| formula | symmetry | case | method | result | experiment |
|---|---|---|---|---|---|
| tetragonal W8CuAl5 intermetallic | P4/mmm | - | DFT-r2SCAN | crystal density 12.97 g/cm³; ΔE vs. competing phases 108 meV atom⁻¹; cohesive energy 6.13 eV per atom; D(E_F) 0.65 per eV per atom | - |
| monoclinic P4Pd2PtS2 | P21/c | - | r²SCAN+rVV10 | bulk modulus B 85 GPa | - |
| rhombohedral hafnium zirconium nitride (HfZr5N8) | R-3m | - | DFT-r2SCAN | calculated E_g 1.00 eV | - |
| C40 Si2Ta | - | - | r²SCAN, from the Fermi surface | mean plasma frequency 3.65 eV | plasma energy 2.6 eV (optical) |
| cubic MgAu4Zn3 intermetallic | Im-3m | - | G0W0 from r²SCAN | excited-electron lifetime at 2 eV from one-shot GW 18.8 fs; inelastic mean free path (IMFP) of 2 eV electrons from G₀W₀ 21.9 nm; inelastic mean free path (IMFP) of 5 eV electrons from G₀W₀ 4.6 nm; G0W0 hole lifetime at 2 eV 15.4 fs; G0W0 hole inelastic mean free path at 2 eV 17.0 nm | - |
| triclinic Al2CaMg3Na2S8 | P1 | - | DD-r²SCANH | calculated E_g 5.68 eV | - |
| Ca2HfTaO6 | P21/c | - | DFT-r2SCAN | rms Fermi velocity 1.77 10⁵ m/s; a-axis plasma frequency 0.82 eV; b-axis plasma frequency 1.09 eV; ω_p,c 1.01 eV | - |
| tetragonal C2GeSi | P-4m2 | (100) surface | DFT-r2SCAN | γ_surf 2.96 J/m2 | - |
| tetragonal zinc gold gallium selenide (Zn2AuGaSe4) | I-42m | - | DFT-r2SCAN | modulus of rigidity (G) 22 GPa; Young's modulus 60 GPa | - |
| InGa3N4 | I-42m | - | DFT-r2SCAN | calculated E_g^dir 1.37 eV | In0.25Ga0.75N (alloy, wurtzite, P63mc): band gap 2.71 eV (film, spectroscopic ellipsometry) |
| tetragonal titanium cobalt tin telluride (Ti2Co2SnTe) | P-4m2 | (110) surface, nonmagnetic calculation | r²SCAN+rVV10 | γ_surf 2.31 J/m2 | - |
| monoclinic S8SeTa3 | P21/m | (001) surface | r²SCAN+rVV10 | electron work function 4.89 eV | - |